| Compound | Symmetry | System | Method | Remark | Volume [Å³/atom] | measured |
|---|---|---|---|---|---|---|
| Mg2SnSiO6 | R3 | -3% uniaxial strain along [0001] | MACE-MPA-0 (machine-learned potential) | - | 10.1 | - |
| Co2MoVP4 | P-6m2, no. 187 | +1.5% uniaxial strain along [0001] | GGA-PBE | - | 13.1 | - |
| Mg4GeBr4 | P-43m, no. 215 | - | PBE+D3(BJ) | - | 29.2 | - |
| HfZr2Se6 | P-3m1, no. 164 | - | MACE-MPA-0 (machine-learned potential) | doubtful: it relaxed to a cell whose proportions differ from the given one's by over 8% | 23.6 | - |
| Cu2InGaO4 | Pnnm | - | GGA-PBE | - | 12.8 | - |
| CaNi4O8 | R-3m, no. 166 | -2.4% biaxial strain in the (0001) plane | GGA-PBE | - | 11.8 | - |
| MoAg | Pmma, no. 51 | - | PET-OMAD-S (machine-learned potential) | - | 15.8 | - |
| YScIn2N4 | Cm, no. 8 | - | DFT-LDA | - | 12.4 | - |
| Ga4Al2P3Sb3 | P-4m2, no. 115 | +1.2% uniaxial strain along [110] | GGA-PBE | - | 25.3 | - |
| CaPt5 | P6/mmm, no. 191 | - | GGA-PBEsol | - | 17.8 | - |
| TaSbCl | P3m1, no. 156 | - | rev-vdW-DF2 | - | 22.5 | - |
| ZrTi6PtSi8 | Pm, no. 6 | at 5 GPa | PET-OMAD-S (machine-learned potential) | - | 14.4 | - |
| LiAlO2 | P3m1, no. 156 | - | r2SCAN meta-GGA | - | 10.1 | LiAlO2 (P41212): volume = 10.52 Å³/atom (diffraction) |
| TaNbC2 | P-6, no. 174 | +1.6% biaxial strain in the (0001) plane | GGA-PBEsol | doubtful: the cells may differ in a second way, such as a distortion that only some of them made, so their differences needn't come from the stated change | 12.2 | - |
| Pt3PdGeSi3 | Pm, no. 6 | -2.4% uniaxial strain along [010] | PET-OMat-S (machine-learned potential) | - | 15.6 | - |
| Mo3Co3Ge2Si | P-6 | - | DFT-LDA | - | 12.7 | - |